Formula	Symmetry	System	Theory	Result	expt.
Ta2V3Ge	R-3m	-	DFT (r2SCAN)	basal-plane ρe-ph at room temperature 78.06 μΩ·cm; e-ph resistivity at room temperature (I ∥ c) 64.03 μΩ·cm; λep 0.666; electron MFP at room temperature 2.096 nm	-
TiNb2Pt intermetallic	#131	-	DFT (r2SCAN)	basal-plane ρe-ph at room temperature 52.65 μΩ·cm; e-ph resistivity at room temperature (I ∥ c) 30.10 μΩ·cm; λep 0.478; electron MFP at room temperature 4.204 nm	-
Ti2AuZn	I4/mmm	on the lattice of Ti2PdZn	DFT (PBEsol)	basal-plane ρe-ph at room temperature 17.16 μΩ·cm; e-ph resistivity at room temperature (I ∥ c) 28.98 μΩ·cm; λep 0.571; electron MFP at room temperature 4.003 nm	-
molybdenum tantalum aluminum carbide (MoTaAlC)	#186	-	DFT (r2SCAN)	basal-plane ρe-ph at room temperature 15.36 μΩ·cm; e-ph resistivity at room temperature (I ∥ c) 55.22 μΩ·cm; λep 0.398; electron MFP at room temperature 7.004 nm	-
D022 VNi3	I4/mmm	-	DFT (r2SCAN)	basal-plane ρe-ph at room temperature 13.93 μΩ·cm; e-ph resistivity at room temperature (I ∥ c) 12.91 μΩ·cm; λep 0.188; electron MFP at room temperature 9.763 nm	-
Nb2CSb MAX phase	P63/mmc	-	DFT (r2SCAN)	basal-plane ρe-ph at room temperature 46.55 μΩ·cm; e-ph resistivity at room temperature (I ∥ c) 28.49 μΩ·cm; λep 0.828; electron MFP at room temperature 3.915 nm	-
tantalum titanium carbide (TaTi5C6)	#164	-	DFT (r2SCAN)	basal-plane ρe-ph at room temperature 20.34 μΩ·cm; e-ph resistivity at room temperature (I ∥ c) 18.35 μΩ·cm; λep 0.404; electron MFP at room temperature 8.587 nm	-
PtAu2Cu4 intermetallic	#139	-	DFT (r2SCAN)	basal-plane ρe-ph at room temperature 6.377 μΩ·cm; e-ph resistivity at room temperature (I ∥ c) 5.462 μΩ·cm; λep 0.179; electron MFP at room temperature 22.07 nm	-
Au4Sc	I4/m	-	DFT (PBEsol)	basal-plane ρe-ph at room temperature 9.741 μΩ·cm; e-ph resistivity at room temperature (I ∥ c) 9.369 μΩ·cm; λep 0.181; electron MFP at room temperature 18.72 nm	-
YNi2B2C	#139	-	DFT (PBEsol)	basal-plane ρe-ph at room temperature 25.83 μΩ·cm; e-ph resistivity at room temperature (I ∥ c) 36.93 μΩ·cm; λep 0.575; electron MFP at room temperature 4.231 nm	resistivity 36 μΩ cm (single crystal, 300 K)
Hf2NS	#194	-	DFT (r2SCAN)	basal-plane ρe-ph at room temperature 28.16 μΩ·cm; e-ph resistivity at room temperature (I ∥ c) 65.76 μΩ·cm; λep 0.876; electron MFP at room temperature 3.427 nm	-
ZnZr2Sn intermetallic	#139	on the lattice of MgZr2Sn	DFT (PBEsol)	basal-plane ρe-ph at room temperature 17.16 μΩ·cm; e-ph resistivity at room temperature (I ∥ c) 59.09 μΩ·cm; λep 0.406; electron MFP at room temperature 7.164 nm	-
Hf3RuIn2	P4/mmm	-	DFT (r2SCAN)	basal-plane ρe-ph at room temperature 80.39 μΩ·cm; e-ph resistivity at room temperature (I ∥ c) 143.3 μΩ·cm; λep 1.296; electron MFP at room temperature 2.671 nm	-
α-Pt2Si	-	-	DFT (r2SCAN)	basal-plane ρe-ph at room temperature 4.696 μΩ·cm; e-ph resistivity at room temperature (I ∥ c) 3.424 μΩ·cm; λep 0.265; electron MFP at room temperature 35.84 nm	Pt2Si (I4/mmm): resistivity 35.2 μΩ cm (film, 295 K, four-point probe)
hexagonal close-packed Al	-	-	DFT (r2SCAN)	basal-plane ρe-ph at room temperature 2.655 μΩ·cm; e-ph resistivity at room temperature (I ∥ c) 2.173 μΩ·cm; λep 0.439; electron MFP at room temperature 21.22 nm	Al (Fm-3m): resistivity 2.7 μΩ cm, electron–phonon coupling constant 0.39 (empirical value); Al (phase not stated): resistivity 2.65 μΩ cm (pure metal)
HfNbInAl intermetallic	#99	-	DFT (r2SCAN)	basal-plane ρe-ph at room temperature 16.49 μΩ·cm; e-ph resistivity at room temperature (I ∥ c) 26.44 μΩ·cm; λep 0.256; electron MFP at room temperature 10.58 nm	-
NiCu2In intermetallic	#123	-	DFT (r2SCAN)	basal-plane ρe-ph at room temperature 7.202 μΩ·cm; e-ph resistivity at room temperature (I ∥ c) 9.696 μΩ·cm; λep 0.263; electron MFP at room temperature 11.06 nm	-
MgY2	P4/mmm	-	DFT (r2SCAN)	basal-plane ρe-ph at room temperature 106.5 μΩ·cm; e-ph resistivity at room temperature (I ∥ c) 130.5 μΩ·cm; λep 0.668; electron MFP at room temperature 1.835 nm	-
InGeSbTe3	#156	on the lattice of InGeGaTe3	DFT (PBEsol)	basal-plane ρe-ph at room temperature 31.96 μΩ·cm; e-ph resistivity at room temperature (I ∥ c) 42.57 μΩ·cm; λep 0.200; electron MFP at room temperature 17.81 nm	-
Zr6CB5	P4/mmm	-	DFT (r2SCAN)	basal-plane ρe-ph at room temperature 11.24 μΩ·cm; e-ph resistivity at room temperature (I ∥ c) 15.43 μΩ·cm; λep 0.463; electron MFP at room temperature 7.382 nm	-
LiMg intermetallic	#187	-	DFT (PBEsol)	basal-plane ρe-ph at room temperature 9.176 μΩ·cm; e-ph resistivity at room temperature (I ∥ c) 11.92 μΩ·cm; λep 0.458	-
ordered In0.5Al0.5Ag3	#123	-	DFT (r2SCAN)	basal-plane ρe-ph at room temperature 6.281 μΩ·cm; e-ph resistivity at room temperature (I ∥ c) 6.541 μΩ·cm; λep 0.367; electron MFP at room temperature 15.52 nm	-
Mo2Al intermetallic	#139	-	DFT (r2SCAN)	basal-plane ρe-ph at room temperature 47.61 μΩ·cm; e-ph resistivity at room temperature (I ∥ c) 33.75 μΩ·cm; λep 1.071; electron MFP at room temperature 2.933 nm	-
Y2Ir3Cu intermetallic	#166	-	DFT (r2SCAN)	basal-plane ρe-ph at room temperature 38.60 μΩ·cm; e-ph resistivity at room temperature (I ∥ c) 37.52 μΩ·cm; λep 0.542; electron MFP at room temperature 3.450 nm	-